DFT results

As measured, Cu3 Sn1 (Cmcm) has a volume of 14.29 Å³/atom (293 K, diffraction). With DFT (LDA), we obtain for Cu3 Sn1 in P6_3/mmc a cell volume per atom of 13.5 Å³ per atom.
Calculations on VTaS4 in P2/c with HISS (remark: doubtful: a missing or small moment may come from starting with too little spin, or none) yield a theoretical energy gap of 0.00 eV.
Calculations on Al1 Co1 Ir1 Ti1 in F-43m with hybrid DFT (HSE06) yield a theoretical energy gap of 0.00 eV.
Calculations on Cr2PtB2 in Immm with MACE-MPA-0 (machine-learned potential) (remark: not the ground state) yield a frequency of the lowest Γ-point optical mode (negative values denote imaginary frequencies) of 178.1 cm⁻¹.
Calculations on Cu1 Ge4 La2 Ni1 in Amm2 with DFT (LDA) yield a DOS near E_F (about ±0.2 eV) of 0.355 states/eV per atom.
With EV93, we obtain for Na1 Se2 Tb1 in R-3m (ε_biax = -1.5% in the (11-20) plane) a magnetization M of 1.50 μB per atom.
Calculations on Sn4SiCGe4 in P1 (at 3 GPa) with DFT-PBEsol (remark: doubtful: the gap is so narrow that the bands may be crossed or inverted) yield a theoretical smallest direct gap of 0.096 eV.
Calculations on S7 Se1 Sn3 Ti1 in R3m (+2% [0001] uniaxial strain, lateral dimensions fixed) with LAK yield an average electron effective mass of 0.63 mₑ.
Calculations on chalcopyrite silver gallium telluride (+1% [110] uniaxial strain) with DFT (r2SCAN) yield an orientationally averaged effective hole mass (harmonic average) of 0.167 mₑ, an energy relative to the unstrained structure of 0.438 meV/atom and a uniaxial stress σ (positive in tension) of 0.476 GPa.
With TM, we obtain for LaRhSiP in P4/nmm a formation energy from the elements of -1.23 eV/atom.
Calculations on Lu1 Nb1 S4 in C2/c with SevenNet-0 (machine-learned potential) yield a G_VRH of 20.22 GPa, an E_VRH of 53.72 GPa, an isotropic Poisson ratio (VRH) of 0.329, a polycrystalline P-wave velocity of 3.926 km/s, a transverse sound velocity v_t of the polycrystalline aggregate of 1.984 km/s and a Debye temperature from elastic wave velocities of 238.7 K.
With DFT-PBEsol, we obtain for Cu2 In1 S2 Se1 in Cc a formation energy from the elements of -0.39 eV/atom.
Calculations on Al4 Co5 Ge1 in P4/mmm with MACE-MPA-0 (machine-learned potential) yield a G_VRH of 101.2 GPa, an E_VRH of 258.2 GPa, an elastic stiffness constant C11 of 289.4 GPa, an elastic stiffness constant C12 of 147.7 GPa, an elastic stiffness constant C13 of 140.1 GPa and an elastic stiffness constant C33 of 296.0 GPa.
With DFT (r2SCAN), we obtain for Mn1 Pt7 in R-3m a G_VRH of 75.04 GPa, an E_VRH of 204.6 GPa, an elastic stiffness constant C11 of 360.5 GPa, an elastic stiffness constant C12 of 203.3 GPa, an elastic stiffness constant C13 of 189.4 GPa and an elastic stiffness constant C33 of 362.8 GPa.
With MACE-MPA-0 (machine-learned potential), we obtain for O6 Pb2 Zr1 in P-3m1 a cell volume per atom of 12.6 Å³ per atom.
With rVV10, we obtain for Bi1 H6 Rb1 in Pmmm (under 2.5 GPa) a cell volume per atom of 14.5 Å³ per atom.
With SevenNet-l3i5 (machine-learned potential), we obtain for Cr1 Ir6 V1 in P4/mmm a G_VRH of 168.7 GPa, an E_VRH of 431.7 GPa, an elastic stiffness constant C11 of 585.7 GPa, an elastic stiffness constant C12 of 141.9 GPa, an elastic stiffness constant C13 of 250.1 GPa and an elastic stiffness constant C33 of 481.9 GPa.
Measurements on MnAl (τ, P4/mmm) find an ordered moment of 1.94 μB (for Mn). With DFT (LDA), we obtain for L10 manganese aluminum a DOS near E_F (about ±0.2 eV) of 0.602 states/eV per atom, a Fermi velocity averaged over the Fermi surface of 4.470 10⁵ m/s, a DOS spin polarization near E_F of -35.13 % and a maximum atom-resolved spin moment of 2.336 μB.
Calculations on Hf1 Nb1 Se6 Zr1 in R3 with r²SCAN+D3(BJ) yield a cell volume per atom of 24.0 Å³ per atom.
Calculations on Cu1 Mo2 O8 Zn1 in P-1 (under 16 GPa) with hybrid DFT (HSE06) yield a magnetization M of 0.08 μB per atom.
Calculations on Bi1 Sb1 W1 in C2/m with hybrid DFT (HSE06) (remark: doubtful: it includes the strain energy of another functional's geometry) yield a formation energy from the elements of 0.23 eV/atom.
Calculations on Ge2 Ni1 Pt1 in Pm (ε_biax = -2.4% in the (100) plane) with DFT (r2SCAN) yield a DOS near E_F (about ±0.4 eV) of 0.322 states/eV per atom, an energy relative to the unstrained structure of 13.71 meV/atom and an avg. in-plane stress (+ = tension) of -5.991 GPa.
With MS0, we obtain for Hf3 Se9 Te1 Ti2 in P3m1 (under 1.5 GPa) a theoretical energy gap of 0.00 eV.
Calculations on trirutile-type MgBi2O6 (ε_biax = +1% in the (001) plane) with DFT (r2SCAN) yield a reflectance at 589 nm of 20.12 %, an optical constant n at 589 nm of 2.524, an optical extinction coefficient at a wavelength of 589 nm of 0.469, an optical constant n at 193 nm of 1.774 and an optical extinction coefficient at a wavelength of 193 nm of 0.655.